First-principles data

Calculations on cubic cobalt in Fm-3m with vdW-DF-cx yield a magnetic moment of 1.60 μB/atom. In the lab, it shows a saturation moment per atom of 1.751 μB (fcc, extrapolated from measurements above the hcp-fcc transformation). With PBEsol, we obtain for H4Pb2CuO4Cl2 in P4mm (-2% biaxial strain in the (001) plane) (remark: doubtful) a magnetic moment of 0.08 μB/atom. With PBE, we obtain for tetragonal CdCoO3 in P4/mmm (relaxed from P4/mbm) a magnetic moment of 0.46 μB/atom. With PBE, we obtain for trigonal Cr2Si in P-3m1 (ε_biax = -1.6% in the (11-20) plane) (remark: doubtful) a magnetic moment of 0.58 μB/atom. Calculations on tetragonal FeO6RuV in P42nm with PBE+U yield a magnetic moment of 0.35 μB/atom. Calculations on tetragonal CoFeNi in I4mm (ε_biax = -1% in the (100) plane) with PBE yield a magnetic moment of 1.63 μB/atom. Measurements on unstrained Fe0.333Co0.333Ni0.333 (alloy, Fm-3m) find a saturation moment per atom of 1.702 μB (5 K, SQUID magnetometry). Calculations on Mn2STe in R-3m with PBE yield a magnetic moment of 0.00 μB/atom. With PBE, we obtain for cubic O3PbRu in Pm-3m a magnetic moment of 0.37 μB/atom. Calculations on rhombohedral BiFe2O6Ru in R3 with PBEsol (remark: doubtful) yield a magnetic moment of 0.10 μB/atom. Calculations on orthorhombic chromium niobate in Cmmm (ferromagnetic (010) planes stacked antiferromagnetically) with PBE yield a magnetic moment of 0.00 μB/atom. Calculations on CsVF6 in P42/mcm with r2SCAN yield a magnetic moment of 0.00 μB/atom. Calculations on monoclinic Co2Ni in Cm (+3% axial strain along [001] at fixed cross-section) with PBEsol yield a magnetic moment of 1.31 μB/atom. With PBE, we obtain for orthorhombic FeNi2Pt in Pmm2 (ε_biax = -4.5% in the (001) plane) a magnetic moment of 1.15 μB/atom. Calculations on hexagonal C3Hf2Mo in P63mc with r2SCAN yield a magnetic moment of 0.18 μB/atom. Calculations on Fe2Ni3Zn in P4/mmm with vdW-DF2 yield a magnetic moment of 1.09 μB/atom. With PBEsol, we obtain for cubic chromium disulfide in Fd-3m a magnetic moment of 0.67 μB/atom.